DFT results

We ran DFT-HSE06 on a substitutional Ta impurity at the Sn site (Ta_Sn) in IrSn (space group No. 164) (site fraction 1/18) and found that its average DOS within approximately ±0.4 eV of the Fermi level is 0.283 states/eV per atom. We ran DFT-r2SCAN on a substitutional Ni impurity at the Sc site (Ni_Sc) in wolframite-type scandium niobate (site fraction 1/4) (remark: doubtful) and found that its calculated maximum gap around the Fermi energy is 1.366 eV. In the lab, undoped ScNbO4 (monoclinic wolframite-type, P2/c) shows a band gap of 4.8 eV (powder, UV-vis diffuse reflectance). When the (10-10) surface of ScIn2N3 (space group P-3m1) (5.6 Å film) is calculated with DFT-r2SCAN, the electron work function is 5.19 eV. When Nb2WSi6 (space group C222) is calculated with DFT (LDA), the formation energy is -0.56 eV per atom. When Mg substituting for In in InCrO2 (space group R-3m) (1 in 7) is calculated with DFT-r2SCAN, the average DOS within approximately ±0.4 eV of the Fermi level is 0.239 states/eV per atom, the spin polarisation in the vicinity of the Fermi level is 84.09 %, the net spin magnetic moment per cell is 20.47 μB and the maximum local spin moment is 2.838 μB. When the (100) surface plane of Sr2Sc2Bi2S (space group No. 139) (film 7.3 angstroms in thickness) is calculated with HISS, the electron work function is 3.02 eV. When the (110) surface plane of YRhPdIn (space group No. 216) (film 4.7 angstroms in thickness) is calculated with DFT-PBEsol, the electron work function is 3.55 eV. We ran HSE06+D3(BJ) on Y substituting for Te (site 3 of 3) in alpha-As2Te3 (space group C2/m) (1 in 18) and found that its calculated maximum gap around the Fermi energy is 0.770 eV and its calculated HOMO-LUMO gap is 0.000 eV. When undoped As2Te3 (C2/m) is measured, the band gap is 0.43 eV. When a neutral Ir vacancy in Sc4IrNiCu2 (space group R-3m) (32-atom cell, from the pure elements) is calculated with DFT-HSE06 (remark: doubtful: it includes the strain energy of another functional's geometry), the energy of formation is 3.17 eV. When Bi substituting for Si in TaSi2 (space group P3212) (1 in 18) is calculated with DFT-r2SCAN, the ΔE_sub is 3.40 eV. We ran MACE-MPA-0 (machine-learned potential) on K2PuCl6 (space group C2/m) and found that its volume per atom is 34.0 Å³ per atom. Experimentally, K2PuCl6 (C2/m) has a volume of 31.14 Å³/atom (diffraction). We ran TM on the neutral La self-interstitial (La_i) in La3SeS2 (space group No. 164) (relative to the pure elements, supercell of 24 atoms) (remark: doubtful: it includes the strain energy of another functional's geometry) and found that its energy of formation is 4.64 eV. We ran HISS on the (100) surface plane of ZrRhAu (space group No. 107) (film 8.5 angstroms in thickness) and found that its average DOS within approximately ±0.2 eV of the Fermi level is 0.425 states/eV per atom. We ran DFT-PBEsol on a (110) film of Ba2Pt3 (about 7 Å thick) and found that its electron work function is 3.03 eV. When Hf3RuCu2 (space group No. 123) is calculated with DFT-r2SCAN, the formation energy is -0.35 eV per atom. When the (100) surface plane of ordered In0.8Al0.2P (space group No. 119) (film 6.1 angstroms in thickness) is calculated with DFT-HSE06, the VBM depth below vacuum is 5.67 eV. We ran DFT-PBEsol on the (110) surface of Co2AgAl3 (space group P4/mmm) (10.0 Å film) and found that its nearest-neighbor distance averaged over all atoms is 2.462 Å, its height difference between the highest and lowest nuclei in the film is 8.254 Å and its shortest interatomic distance is 2.345 Å. When the (100) surface plane of YNi2Sb2 (space group No. 129) (film 6.5 angstroms in thickness) is calculated with DFT-PBEsol (remark: doubtful), the average DOS within approximately ±0.2 eV of the Fermi level is 0.588 states/eV per atom. When RaSnF6 (space group No. 148) is calculated with DFT-r2SCAN, the effective mass of electrons is 0.57 m0. When the (010) surface plane of ZnSnAsSb (space group No. 9) (film 4.3 angstroms in thickness) is calculated with HISS+SOC, the VBM depth below vacuum is 5.47 eV. We ran DFT-r2SCAN on a substitutional Al impurity at the Ni site (Al_Ni) (13-fold site) in Fe3Co4Pt3Ni2 (space group No. 6) (site fraction 1/6) and found that its cell parameter a is 6.461 Å, its lattice parameter b is 2.801 Å, its c-axis lattice parameter is 8.418 Å, its mean dopant–neighbour distance over the 13 closest atoms is 2.671 Å and its lattice volume change on a per-atom basis is 0.589 %. When TiV3N4 (space group Pm-3m) is calculated with DFT-r2SCAN, the volume per atom is 8.9 Å³ per atom. We ran DFT-HSE06 on Cd2Si2PAs3 (space group C2) and found that its directionally averaged hole effective mass (harmonic mean) is 0.209 m0. When the (010) surface plane of BaPt2InSn (space group No. 11) (film 7.0 angstroms in thickness) is calculated with DFT-r2SCAN, the calculated VBM–CBM gap is 0.00 eV. We ran DFT-HSE06 on a 2D sheet of Si2Se (space group No. 63) (N = 3 layers) and found that its CBM depth below vacuum is 4.47 eV. We ran PBEsol+DMFT on CrFeSb4 (space group No. 10) and found that its calculated VBM–CBM gap is 0.00 eV. When a substitutional Ga impurity at the Ge site (Ga_Ge) (site 4 of 6) in ordered Sn0.2Ge0.6Si0.2 (space group No. 8) (site fraction 1/18) is calculated with DFT-r2SCAN, the calculated maximum gap around the Fermi energy is 0.330 eV and the calculated HOMO-LUMO gap is 0.000 eV. We ran DFT-HSE06 on a neutral N monovacancy (V_N) (next to 3 Ca, 1 Ge and 2 Sn) in ordered CaSn0.75Ge0.25N2 (space group No. 166) (32 atoms/cell) and found that its calculated maximum gap around the Fermi energy is 0.601 eV and its calculated HOMO-LUMO gap is 0.000 eV. We ran rev-vdW-DF2 on the (100) surface plane of CuZn3Ga (space group No. 63) (film 8.6 angstroms in thickness) (remark: doubtful) and found that its average DOS within approximately ±0.2 eV of the Fermi level is 0.334 states/eV per atom. When a neutral Mg-on-Ge antisite (Mg_Ge) in Mg2Rh3Ge2 (space group No. 166) (relative to the pure elements, supercell of 28 atoms) is calculated with MACE-MPA-0 (machine-learned potential), the energy of formation is 0.54 eV. When Fe4CoGe2 (space group No. 166) is calculated with PBEsol+DMFT, the max. long-lived d moment (PM state) is 2.106 μB and the maximum equal-time d-shell moment is 2.468 μB. When a neutral Co-on-In antisite (Co_In) in Y8CoIn3 (space group No. 186) (relative to the pure elements, supercell of 24 atoms) is calculated with DFT-HSE06 (remark: doubtful: it includes the strain energy of another functional's geometry), the energy of formation is 2.73 eV.